DFT results

Within LDA, paramelaconite (Cu4O3) ((001)-plane biaxial strain: +2.4%) is found to have an electronic density of states near the Fermi level (within about 0.4 eV) of 0.470 states/eV per atom, a spin polarization P close to the Fermi level of 2.33 %, a largest local magnetic moment (spin contribution) of 0.146 μ_B, an E(ε) − E(0) of 3.583 meV atom⁻¹ and a mean in-plane normal stress in the tension-positive convention of 2.758 GPa. Measurements on unstrained Cu4O3 (I41/amd) find an ordered moment of 0.46 μB (single crystal, for Cu, single-crystal neutron diffraction).